GGA-PBEsol run on In2ScAlN4 (space group Pm) finished: shortest Al–neighbor distance in the first coordination shell = 1.908 Å, longest Al–neighbour distance in the first coordination sphere = 1.993 Å
r²SCAN run on InGa2Sb2As (space group P3m1), at p = 6 GPa finished: me* = 0.06 m0
PW91 run on C3Si5 (space group C2/c) finished: hole effective mass (harmonic mean over directions) = 0.419 m0
TPSS run on Mn2BiCl (space group P4mm) finished: largest atomic spin magnetic moment = 3.571 μB
GGA-PBEsol run on CdMgSe2 (space group P3m1) finished: E_f = -0.89 eV atom⁻¹
SevenNet-l3i5 (machine-learned potential) run on ZrMoSi2 (space group Pmm2) (remark: doubtful: it relaxed to a cell whose proportions differ from the given one's by over 8%) finished: shear modulus (VRH average) = 54.60 GPa, Young's modulus (Voigt–Reuss–Hill average) = 144.2 GPa, Poisson's ratio (Hill) = 0.321, polycrystalline longitudinal sound velocity = 5.871 km/s, speed of sound (shear waves, polycrystal) = 3.015 km/s, θD^el = 392.4 K
GGA-PBEsol run on CuInTe2 (copper indium telluride) (space group I-42d) finished: atomic volume = 29.6 Å3/atom; vs expt.: volume 29.33 Å³/atom (diffraction)
r²SCAN run on ordered In0.5Al1.5S3 (space group Cm) (remark: doubtful) finished: hole effective mass (harmonic mean over directions) = 1.033 m0
GGA-PBEsol run on MnFePtPd (space group Pmmm) (remark: not the ground state) finished: net magnetic moment μ = 1.81 μB/atom
MACE-MPA-0 (machine-learned potential) run on Ir4CoCu4Al7 (space group Cmm2) finished: shear modulus (VRH average) = 68.95 GPa, Young's modulus (Voigt–Reuss–Hill average) = 183.5 GPa, Poisson's ratio (Hill) = 0.330, polycrystalline longitudinal sound velocity = 5.272 km/s, speed of sound (shear waves, polycrystal) = 2.654 km/s, θD^el = 372.4 K
vdW-DF-cx run on Ni3Ag3Sn2 (space group P4mm), under +1.5% shear between [110] and [001] finished: DOS within ~0.2 eV of EF = 0.613 states/eV per atom, total energy per atom referenced to zero strain = 0.558 meV/atom, σ_shear = 0.761 GPa
PBE+U run on SbVO3F (space group P2_1/c) finished: atomic volume = 14.1 Å3/atom
r²SCAN run on TaTiN2 (space group P-6), +1.5% biaxial strain in the (0001) plane finished: calculated bandgap energy = 0.00 eV
revPBE run on HgZnGa4S8 (space group C2), at p = 6 GPa finished: hole effective mass (harmonic mean over directions) = 0.417 m0
r²SCAN+rVV10 run on face-centered cubic platinum finished: atomic volume = 15.2 Å3/atom; vs expt.: volume 15.09 Å³/atom (diffraction)
GGA-PBE run on MgMn2Se4 (space group Fd-3m) finished: net magnetic moment μ = 0.63 μB/atom
GGA-PBEsol run on ScHf2Nb (space group Pmm2) finished: longest Nb–neighbour distance in the first coordination sphere = 3.153 Å
optB86b-vdW run on NiAs-type zirconium monotelluride (remark: doubtful) finished: average vF = 3.388 10⁵ m/s
PBE+U run on Ba4La2Co6O13 (space group Fmmm) finished: atomic volume = 15.2 Å3/atom
GGA-PBEsol run on Co3Ir (space group P-6m2) finished: DOS within ~0.2 eV of EF = 1.226 states/eV per atom, average vF = 2.661 10⁵ m/s, spin polarization P close to the Fermi level = -3.29 %, largest atomic spin magnetic moment = 1.731 μB
PBE+D3(BJ) run on Mn2Sb2Te5 (space group P-3m1), [11-20] axis strained uniaxially by +1.5% finished: DOS within ~0.2 eV of EF = 0.271 states/eV per atom, spin polarization P close to the Fermi level = 12.96 %, largest atomic spin magnetic moment = 4.140 μB, total energy per atom referenced to zero strain = 0.859 meV/atom, uniaxial tensile stress (negative in compression) = 0.740 GPa
LDA run on ordered CuS0.5Se0.5 (space group P4mm) finished: atomic volume = 16.6 Å3/atom
PW91 run on HfSn3S8 (space group R-3m) finished: me* = 0.43 m0
GGA-PBEsol run on rock-salt silver bromide (space group Fm-3m), +1% biaxial strain in (111), no Poisson relaxation finished: total energy per atom referenced to zero strain = 1.512 meV/atom, mean in-plane stress (negative in compression) = 1.038 GPa